r²SCAN+rVV10 gives Cu₄NaAs [Cmcm] a mass density of 6.51 g/cm^3, an E_compound − E_competing phases of 33 meV atom⁻¹, an E_coh per atom of 3.59 eV per atom and a DOS at E_F of 0.29 per eV per atom.

r²SCAN+rVV10 gives Ni₃Ca₄C₅ [C2/m] an average volume per atom of 15.4 Å³/atom.

r²SCAN+rVV10 gives CdAgTlSe₂ [P6₃mc] a mass density of 7.26 g/cm^3 and an E_coh per atom of 2.88 eV per atom.

r²SCAN+rVV10 gives cesium dibromoiodate(I) [Pnma] a formation energy per atom of -1.14 eV per atom.

hybrid DFT (HSE06) predicts that hexagonal GaInO₃ [P6₃/mmc] has a net spin moment of 0.00 Bohr magnetons per atom.

hybrid DFT (HSE06) predicts that SnHg₃F₆ [R3̄] has a calculated energy gap of 2.84 eV.

DFT (PBEsol) gives AlZnCuLu [F4̄3m] an intrinsic (phonon-limited) resistivity along the easy transport direction at 300 K of 9.86 micro-ohm cm, a resistivity anisotropy ρ_max/ρ_min of 1.00, a ρ_ph(77 K) from Ziman's resistivity formula of 1.82 micro-ohm cm, a temperature coefficient of resistivity (TCR) due to electron-phonon scattering at 300 K of 0.35 % per K, a Drude scattering time τ at 300 K of 13.0 fs and a ħω_p (PBEsol) of 6.17 eV.

DFT (r2SCAN) predicts that CsCl-type CuZr has a lowest Γ-point optical vibrational wavenumber of 157 1/cm and a maximum zone-center phonon frequency without the nonanalytic correction of 157 1/cm.

r²SCAN+D4 gives SbBr3 [P63/mmc] a CBM effective mass of 1.04 m_e.

r²SCAN with spin-orbit coupling predicts that CdCuTeI [P3m1] has a r²SCAN linear spin-splitting constant α_VBM of 0.05 eV Å and a valley splitting energy at the top of the valence band with the r2SCAN meta-GGA of 0.000 meV.

DFT (r2SCAN) gives CsRb2AuO2 [Pnnm] a mass density of 5.52 g/cm^3, an E_compound − E_competing phases of 20 meV atom⁻¹ and an E_coh per atom of 2.99 eV per atom.

DFT (r2SCAN) gives BaSr3Cu8O16 [Cmmm] a mass density of 4.81 g/cm^3, an E_compound − E_competing phases of 21 meV atom⁻¹ and an E_coh per atom of 4.44 eV per atom.

DFT (r2SCAN) predicts that ordered Na₀.₅Li₁.₅SO₄ [P2₁] has a mass density of 2.22 g/cm^3, an E_compound − E_competing phases of 15 meV atom⁻¹ and an E_coh per atom of 4.47 eV per atom.

DFT (r2SCAN) predicts that A15 Mo3Ga [Pm-3n] has an average volume per atom of 15.1 Å³/atom. As measured, it has a volume of 15.06 Å³/atom (40 K, diffraction).

r²SCAN+rVV10 predicts that SrRa₂Br₆ [I4/mmm] has a wavenumber of the softest optical phonon of 30 1/cm and a highest phonon frequency of 150 1/cm.

DFT (r2SCAN) gives GaCuPt₂ [Cmmm] a mass density of 15.54 g/cm^3, an E_coh per atom of 5.00 eV per atom and a DOS at E_F of 0.295 per eV per atom.

DFT (r2SCAN) gives BeNb₂BP [P6̄m2] a mass density of 6.33 g/cm^3, an E_compound − E_competing phases of 27 meV atom⁻¹, an E_coh per atom of 6.09 eV per atom and a DOS at E_F of 0.27 per eV per atom.

rev-vdW-DF2 gives GaBr₃Cl₆ [R3̄] a mass density of 3.12 g/cm^3 and an E_compound − E_competing phases of 53 meV atom⁻¹.

DFT (r2SCAN) gives AcNi2Bi2 [P4/nmm] a net spin moment of 0.00 Bohr magnetons per atom.

r²SCAN+rVV10 predicts that Tl₆Sr₇Br₂ [I4/mmm] has a charge-current spin polarization P_j (majority spin positive) of 0.0 %, a v_F (rms) of 7.72 10⁵ m/s, a min. plasma freq. over all directions of 0.46 eV, a resistivity–MFP product of 23.3 10⁻¹⁶ Ω m², a resistivity × electron MFP, best axis of 15.7 10⁻¹⁶ Ω m² and a ρλ along the worst axis of 661.1 10⁻¹⁶ Ω m².

DFT (r2SCAN) gives Sc₂B [R3̄m] a min. plasma freq. over all directions of 1.84 eV, a largest principal value of the plasma frequency tensor of 2.97 eV, a v_F (rms) of 1.91 10⁵ m/s, a resistivity–MFP product of 15.8 10⁻¹⁶ Ω m², a resistivity × electron MFP, best axis of 12.9 10⁻¹⁶ Ω m² and a ρλ along the worst axis of 29.4 10⁻¹⁶ Ω m².

a learned potential, at 300 K with vibrations, on a structure that the potential relaxed and DFT didn't predicts that Zn₃PdPrCa [R3m] has a V(300 K) from an ML potential including phonons of 20.00 Å³/atom.

HSE06+D3 gives MgSrS₄ [I422] a formation energy per atom of -1.24 eV per atom.

DD-r²SCANH with spin-orbit coupling predicts that SnTi₂SrO₆ [R3m] has a calculated energy gap of 2.87 eV.

DFT (PBE) predicts that BiTl₂HgAu₂ [Fmm2] has a formation energy per atom of -0.02 eV per atom.

DFT (r2SCAN) predicts that CuScAsBr [P3̄m1] has a net spin moment of 0.00 Bohr magnetons per atom.

anisotropic Eliashberg theory in PBEsol predicts that Ir₇Tc [Fm3̄m] has a critical temperature within the anisotropic Migdal–Eliashberg formalism of 0.9 K.

DFT (r2SCAN) predicts that GaScO₃ [R3m] has an average volume per atom of 11.0 Å³/atom.

DFT (r2SCAN) gives Cu₂Ba [P3̄m1] an average volume per atom of 32.1 Å³/atom.

r²SCAN+rVV10 predicts that Pd₃Rb₂Se₄ [Fmmm] has a net spin moment of 0.00 Bohr magnetons per atom.

r²SCAN, of the electrons alone, at long wavelengths predicts that 2H-LiNbSe2 [P63/mmc] has a refractive index of 3.569 and a refractive index anisotropy (Δn) of 1.223.

r²SCAN+rVV10 gives NbVO2(PO4)2 [P4/n] an orientation-averaged dn/dp of 17.55 10⁻³ per GPa, a maximum stress-optic coefficient of 6.59 per TPa, a maximum acousto-optic figure of merit M_2 for longitudinal waves of 39.7 10⁻¹⁵ s³/kg and a max. Brillouin FOM (n⁷p²/ρv) of 724.2 10⁻⁹ m² s/kg.